Q: What does PET-MAD-S 1.6 (machine-learned potential) give for ordered MgCuP0.5As0.5 (space group P-6m2, No. 187)?
A: The volume per atom is 16.2 A^3/atom.

Q: What does r2SCAN give for Nb3Si5C8 (space group P3m1) (at 3 GPa)?
A: The volume per atom is 11.7 A^3/atom.

Task: estimate the PET-MAD-S 1.6 (machine-learned potential) result for LiBrF6 (space group R-3m).
Answer: volume per atom 16.2 A^3/atom

Q: What does PBEsol give for Ba2SnSTe2Se (space group Immm, No. 71)?
A: The volume per atom is 32.6 A^3/atom.

Q: What does r2SCAN give for Pb3Si4C3 (space group R3m, No. 160)?
A: The volume per atom is 20.1 A^3/atom.

Q: What does r2SCAN give for ordered Hf0.6Ti0.4O2 (space group R-3m, No. 166)?
A: The volume per atom is 10.1 A^3/atom.

Q: What does PBEsol give for Pb2STe (space group R3m) (+0.5% biaxial strain in the (0001) plane)?
A: The volume per atom is 29.4 A^3/atom.

Task: estimate the r2SCAN result for Hf4GaO8 (space group F-43m, No. 216).
Answer: volume per atom 15.0 A^3/atom

Q: What does PBEsol give for Sn5STe4 (space group R-3m)?
A: The volume per atom is 29.4 A^3/atom.

Q: What does HSE12 give for VPd5As (space group P4/mmm) (remark: doubtful: the cell isn't fully relaxed)?
A: The volume per atom is 15.4 A^3/atom.

Task: estimate the CHGNet 0.3.0 (machine-learned potential) result for A15 V3Sn (space group Pm-3n).
Answer: volume per atom 15.3 A^3/atom
Experimentally, it has a volume of 15.44 Å³/atom (diffraction).

Q: What does MACE-MPA-0 (machine-learned potential) give for beta-PbO2 (-0.5% isotropic strain within the (110) plane)?
A: The volume per atom is 14.7 A^3/atom.
Experimentally, unstrained PbO2 (P42/mnm) has a volume of 13.88 Å³/atom (diffraction).

Task: estimate the HSE06 result for LuWN3 (space group C2/m, No. 12).
Answer: volume per atom 13.9 A^3/atom

Q: What does HSE06+D3 give for C7H5P (space group Pc, No. 7) (pressurized to 1 GPa)?
A: The volume per atom is 11.2 A^3/atom.

Task: estimate the PBEsol result for ordered Ta1.5Nb0.5O5 (space group Cm, No. 8) (-1.6% isotropic strain within the (001) plane).
Answer: volume per atom 13.5 A^3/atom

Q: What does PBEsol give for Ti5NbC3 (space group P31m, No. 157)?
A: The volume per atom is 13.0 A^3/atom.